First-principles data

PbSb4Te7 [P-3m1]; PBE+rVV10L (remark: doubtful: the gap is so narrow that the bands may be crossed or inverted); calculated band-gap energy 0.08 eV
AlGeNi6 [P4/mmm], sheared by +3.6% between the [001] and [110] axes; SevenNet-l3i5 (machine-learned potential); total energy per atom referenced to zero strain 4.653 meV/atom; shear stress 3.665 GPa
Mg3S2Se2Zn [I4/mmm], +0.75% [100] uniaxial strain; PBE (remark: doubtful: the gap is so narrow that the bands may be inverted); CBM effective mass 0.25 m_0
GaN; PBEsol; atomic volume 11.5 Å3/atom; vs experimental value: volume = 11.52 Å³/atom (diffraction)
CoNiPt2Si4 [Pm]; PBE; shortest Co–X distance (X in the first shell) 2.283 Å; longest Co–neighbour distance in the first coordination sphere 2.842 Å
CHfN2Nb2 [Immm]; PBEsol; cell length a 3.151 Å; cell length b 4.462 Å; lattice constant c 9.389 Å; density 10.17 g/cm³; nearest-neighbor distance averaged over all atoms 2.194 Å
O6Pb2SnTi [P4mm], -3% [100] uniaxial strain; PET-OMAD-S (machine-learned potential); total energy per atom referenced to zero strain 7.333 meV/atom; uniaxial stress (tension positive) -5.888 GPa
Mo3O8W [Cmmm]; r2SCAN (remark: doubtful: it includes the strain energy of another functional's geometry); heat of formation -2.09 eV per atom
AgF6Na5 [P2/m], +0.8% [100] uniaxial strain; PBE (remark: doubtful); mh* (harmonic average over directions) 9.323 m_0
MgZnO2 [Cm]; HSE06@PBE; calculated band-gap energy 3.58 eV; vs experimental value: MgZnO2 (alloy, P63mc): band gap = 4.5 eV (film)
PbSnTe2 [Pmma], (001) in-plane biaxial strain of +1%; optB88-vdW (remark: doubtful); electronic DOS in a window of about ±0.2 eV centered on the Fermi energy 0.061 states/eV per atom
Hg5S3Se2 [I-4m2]; PET-OMat-S (machine-learned potential); atomic volume 28.5 Å3/atom